Calculated properties

r²SCAN+rVV10 run on Fe2PCl (No. 99), +2% strain along [110], no Poisson relaxation finished: density of states within about 0.2 eV of the Fermi energy = 0.547 states/eV per atom, mean Fermi speed = 3.120 10⁵ m/s, spin polarization near E_F = -3.62 %, highest spin moment of any atom = 2.645 μ_B
MACE-MPA-0 (machine-learned potential) run on Cd3HgS2Se2 (Pmm2) finished: arithmetic mean of the Voigt and Reuss shear moduli = 13.56 GPa, VRH-averaged elastic modulus E = 36.85 GPa, VRH Poisson's ratio = 0.359, longitudinal sound speed in the polycrystalline material = 3.335 km/s, transverse sound velocity v_t of the polycrystalline aggregate = 1.563 km/s, Θ_D (elastic) = 171.7 K
DFT (PBEsol) run on CsBa2AsBr2 (No. 187), biaxial ε_∥ = +1.5%, (0001) plane finished: energy difference ΔE with respect to the unstrained lattice = 2.502 meV per atom, mean biaxial stress (tension positive) = 0.688 GPa
PW91 run on cubic barium metatitanate finished: effective mass of electrons = 0.64 m0; vs lab value: BaTiO3 (P4mm): electron mass = 6.5 m_e
MACE-MPA-0 (machine-learned potential) run on magnesium silicon arsenide (No. 166), biaxial ε_∥ = +2%, (0001) plane finished: lowest optical phonon frequency at Γ (imaginary shown as negative) = 115.3 cm-1
r2SCAN meta-GGA run on La2MnAlO6 (No. 148) finished: density of states within about 0.2 eV of the Fermi energy = 0.301 states/eV per atom, spin polarization near E_F = 100 %, highest spin moment of any atom = 3.713 μ_B
AM05 run on Lu2YSc3O9 (No. 156), biaxial ε_∥ = +3%, (0001) plane finished: direction-averaged hole mass m_h (harmonic mean) = 0.945 m0
MS2 run on TaWCo6 (No. 187) finished: calculated bandgap energy = 0.00 eV
PBE+D3(BJ) run on Li2MgSn (P4/mmm) finished: ΔE_f = -0.34 eV per atom
DFT (PBEsol) run on manganese aluminum (No. 123) finished: net magnetization = 1.12 μB/atom
DFT (PBEsol) run on ScInGa2O6 (No. 146), ordered, space group R3, 50% unlike pairs finished: effective mass of electrons = 0.30 m0
DFT (PBEsol) run on Nb2TiVO8 (No. 47), biaxial ε_∥ = +1.5%, (001) plane finished: maximum distance from Ti to its first-shell neighbors = 2.016 Å, strain perpendicular to the (001) plane = -0.710 %
r2SCAN meta-GGA run on bismuth iron oxide (No. 160), at a pressure of 12 GPa finished: density of states within about 0.2 eV of the Fermi energy = 0.411 states/eV per atom, spin polarization near E_F = -53.30 %
r2SCAN meta-GGA run on Nb4WSi (No. 124) finished: density of states within about 0.4 eV of the Fermi energy = 0.974 states/eV per atom
DFT (PBE) run on HfTi2N3 (No. 12), biaxial ε_∥ = -1.5%, (001) plane finished: average volume per atom = 10.2 Å3/atom
PBE+D3(BJ) run on trigonal tellurium (remark: without LO-TO splitting) finished: highest Γ-point phonon frequency = 126 cm-1; vs lab value: highest zone-centre phonon = 141.1 cm⁻¹ (hexagonal (trigonal) tellurium, Raman)